Simulation summary

According to PBEsol, orthorhombic W2MoSi6 (space group C222) has a shear modulus (Hill average) of 159.1 GPa, a Young's modulus (Hill average) of 388.0 GPa, a Poisson's ratio (Hill average) of 0.220, a longitudinal speed of sound in a polycrystal of 7.105 km/s, a transverse speed of sound in a polycrystal of 4.258 km/s and an elastic Debye temperature of 592.1 K.
At the LDA level, Pt3Tl (space group Pm-3m) shows a volume of 16 Å³/atom.
At the Hartree-Fock level, tetragonal Cu2TlBSe4 (space group I-4) (remark: doubtful: it relaxed to a cell whose proportions differ from the given one's by over 8%) shows a volume of 24 Å³/atom.
According to HSE06, trigonal MgHg2Zn3O6 (space group P3m1) has a formation energy of -1.2 eV/atom.
At the PBEsol level, monoclinic YP5 (space group P21/m) ([010] axis strained uniaxially by +1.6%) (remark: without LO-TO splitting) shows a highest zone-center phonon of 488 cm-1.
According to PET-OMat-S (machine-learned potential), tetragonal HgInGaTe4 (space group I-4) has a shear modulus (Hill average) of 13.45 GPa, a Young's modulus (Hill average) of 33.67 GPa, an elastic constant C11 of 34.05 GPa, an elastic constant C12 of 17.30 GPa, an elastic constant C13 of 16.88 GPa and an elastic constant C33 of 33.04 GPa.
At the HSE06 level, tetragonal CoGa2Se4 (space group I-42m) (+0.75% (001) biaxial strain) shows a volume of 24 Å³/atom.
According to HSE06, tetragonal GaAl2P3 (space group I-4m2) has a theoretical band gap of 2.3 eV.
According to PET-OMat-S (machine-learned potential), Al2NP (space group P-4m2) has a volume of 15 Å³/atom.
At the HSE06 level, Pb4SnTe5 (space group I4/mmm) shows a lattice constant a of 4.588 Å, a lattice constant c of 32.44 Å, a density of 7.712 g/cm³ and a mean distance to the nearest neighbour of 3.224 Å.
At the r²SCAN+D3(BJ)-ATM level, orthorhombic Ti2Ta2SeS (space group Imma) shows a volume of 18 Å³/atom.
According to PET-MAD-S 1.6 (machine-learned potential), ringwoodite (Mg2SiO4) has a volume of 9 Å³/atom. As measured, Mg2SiO4 (Fd-3m) has a volume of 9.36 Å³/atom (diffraction).
At the r2SCAN level, monoclinic InAl2GaBAs5 (space group Cm) (under biaxial strain of +3% in the (001) plane, other dimensions fixed) shows a theoretical band gap of 0.8 eV.
According to PBEsol, Zr2S (space group P63/mmc) (+1.5% uniaxial strain along [0001]) (remark: without LO-TO splitting) has a highest zone-center phonon of 322 cm-1.
At the PBEsol+D3 level, cubic CsK2As (space group Fm-3m) shows a volume of 34 Å³/atom.
At the HSE06 level, tetragonal Y2RuMg (space group P4/mmm) shows a formation energy of -0.4 eV/atom.
At the r2SCAN level, tetragonal BeCN2 (space group I-4m2) ([001] axis strained uniaxially by +2%) shows a theoretical band gap of 4.0 eV.
At the rev-vdW-DF2 level, LiRh2Si (space group Fm-3m) shows a density of states within about 0.2 eV of the Fermi level of 0.244 states/eV per atom and a mean Fermi velocity of 8.877 10⁵ m/s.
At the AM05 level, tetragonal Sr2Ca2Bi2S (space group I4/mmm) (uniaxially strained by -4.5% along [001], zero transverse strain) shows an energy relative to the unstrained cell of 19.95 meV/atom and a uniaxial stress, positive in tension of -4.529 GPa.
At the vdW-DF3-opt2 level, cubic SrTe (space group Pm-3m) (fixed BaTe cell) shows a theoretical smallest direct gap of 0.530 eV. As measured, unstrained SrTe (Fm-3m) has a smallest direct gap of 3.6 eV (optical spectroscopy).
According to SCAN+rVV10, orthorhombic RbCa2Cl5 (space group Immm) (at p = 4.5 GPa) has a volume of 24 Å³/atom.
According to MACE-MPA-0 (machine-learned potential), rhombohedral K2PbSeSO8 (space group R3m) has a volume of 16 Å³/atom.
According to PBEsol, RbPtO6Cl (space group P312) (+1% uniaxial strain along [0001]) (remark: without LO-TO splitting) has a highest zone-center phonon of 727 cm-1.
According to PBEsol, cubic RhAsSe (space group P213) (under biaxial strain of +1.5% in the (111) plane, other dimensions fixed) (remark: without LO-TO splitting) has a highest zone-center phonon of 264 cm-1.